(100)-oriented NiSi₂P₃ surface (space group Imm2, No. 44), 3.5 Å film by DFT-LDA → work function φ 5.40 eV
(001)-oriented Co₄MgGe₆ surface (space group I4̄2m, No. 121), 12.9 Å film by r2SCAN meta-GGA → work function φ 5.02 eV
linzhiite (iron disilicide), (101)-oriented surface, 9.5 Å film by SG4 → work function φ 4.53 eV; vs measured: FeSi2 (Cmce): work function 4.7 eV (film, ultraviolet photoelectron spectroscopy)
ordered Mg₂In₂.₅Ga₀.₅, slab model of the (001) surface, about 14 Å thick (on the ordered crystal's own axes), with Hg for the outermost In by DFT-LDA → work function φ 4.13 eV
FeB₂ (iron diboride) (space group P6₃/mmc, No. 194), (101̄0)-oriented surface, 7.2 Å film by r2SCAN meta-GGA (remark: doubtful) → work function φ 4.31 eV
Nb2VW (space group Fm-3m), (110) surface, 4.5 Å film by HSE06 hybrid DFT → work function φ 4.48 eV
(112̄0)-oriented YCaTeSe surface (space group R3m, No. 160), 8.4 Å film by HSE06 hybrid DFT → work function φ 2.70 eV
(100)-oriented RuSrSi₂ surface (space group P2₁/m, No. 11), 9.0 Å film by r²SCAN+rVV10 → work function φ 2.40 eV
(010)-oriented Sn₂Ni₃Sb₂ surface (space group Cm, No. 8), 10.1 Å film by r2SCAN meta-GGA → work function φ 4.62 eV
(110)-oriented SnNi₂Ti surface (space group Fm3̄m, No. 225), 4.3 Å film by DFT (PBEsol) → work function φ 4.53 eV
(101̄0)-oriented VCaGe₃ surface (space group P6₃/mmc, No. 194), 10.6 Å film by DFT-LDA → work function φ 4.05 eV
(112̄0)-oriented MoTi₂HfN₄ surface (space group P3̄m1, No. 164), 7.3 Å film by r²SCAN+SOC → work function φ 3.48 eV